Calculated properties

HSE06@PBE run on lead tin oxide PbSn₃O₄ [Pmm2, No. 25], isolated sheet, 2 layers (remark: doubtful) finished: ionization energy = 5.4 eV
MACE-MPA-0 (machine-learned potential) run on Al4C3 [C2/m], neutral C vacancy (5-fold site), under +1.2% of biaxial strain in the (11-20) plane, 28-atom cell, Al-rich finished: formation energy E_f = 0.8 eV
DFT (PBEsol) run on CaLi2 [I4/mmm], (100) surface, 17.1 Å film finished: surface formation energy = 0.5 J/m^2
mBJ run on alpha-B₆O, N substitutional on O (NO), 25% N finished: total magnetic moment per cell = 1 Bohr magnetons, largest local magnetic moment (spin contribution) = 0.447 Bohr magnetons
DFT-LDA run on B1 CdO, (001) surface, 11.8 Å film (remark: doubtful) finished: vacuum work function = 5.3 eV
DFT (PBEsol) run on SnSiO4 [Pnc2] finished: cell volume per atom = 10 A^3/atom
PBE+D3 run on barium strontium cadmium oxide Ba₂Sr₃CdO₆ [Pmm2, No. 25] finished: electron effective mass m* = 0.42 m₀
MACE-MPA-0 (machine-learned potential) run on half-Heusler ScPtSb [F-43m] finished: cell volume per atom = 22 A^3/atom
PBE0@PBE run on ordered YBiSe₁.₅Te₁.₅ [Cm, No. 8] finished: computed direct band gap = 1.934 eV
vdW-DF-cx run on zinc-blende GaBi [F-43m], (110) surface, 9.0 Å film finished: ionization energy = 3.9 eV
DFT (PBEsol) run on lithium iodide LiI [Fm-3m, No. 225], (110) surface, 4.2 Å film finished: surface formation energy = 0.2 J/m^2
r2SCAN meta-GGA run on Co [Fm-3m, No. 225], (110) surface, 5.0 Å film finished: vacuum work function = 4.5 eV [measured: Co (fcc, Fm-3m): work function 5 eV]
DFT (PBE) run on rock-salt TiN [Fm-3m], (001) surface, 6.4 Å film finished: vacuum work function = 2.9 eV [measured: TiN (Fm-3m): work function 4.7 eV]
PBE+D3 run on B1 LiCl, (110) surface, 12.6 Å film (remark: doubtful: it includes the strain energy of another functional's geometry) finished: surface formation energy = 0.6 J/m^2
HSE06@PBE run on ordered Sr₀.₅Ca₀.₅Te [P4/mmm, No. 123], (110) surface, 12.9 Å film finished: electron affinity (EA) = 2.4 eV
r2SCAN meta-GGA run on magnesium silver antimonide MgAgSb [F-43m, No. 216], Ge substitutional on Sb (GeSb), 1 in 8 (remark: doubtful) finished: substitutional energy = 0.5 eV
WC run on NaHg₂SI [P4/mmm, No. 123] finished: cell volume per atom = 29 A^3/atom
GLLB-SC run on ordered Na₀.₅Li₀.₅NbO₃ [R3, No. 146] finished: computed electronic band gap = 5.6 eV
r2SCAN meta-GGA run on Ba-Ag-Bi compound BaAgBi [P6₃/mmc, No. 194] finished: cell volume per atom = 34 A^3/atom [measured: volume 32.39 Å³/atom (diffraction)]
DFT (PBE) run on BeCo [Pm-3m], Ga substituting for Be, 1 in 16 finished: substitutional energy = 0.4 eV
DFT (PBEsol) run on niobium phosphide NbP [P6₃/mmc, No. 194], O substitutional on P (OP), 12.5% O finished: density of states N(E) averaged over approximately EF ± 0.4 eV = 0.429 states/eV per atom
MACE-MPA-0 (machine-learned potential) run on M'-type YTaO₄ finished: cell volume per atom = 13 A^3/atom [measured: volume 12.21 Å³/atom (diffraction)]
rev-vdW-DF2 run on Sn4S3Se5 [Pm], sheet, 2 layers finished: computed direct band gap = 0.760 eV
DFT (PBEsol) run on Rh-Al compound RhAl₃ [Pm-3m, No. 221] finished: density of states N(E) averaged over approximately EF ± 0.2 eV = 0.314 states/eV per atom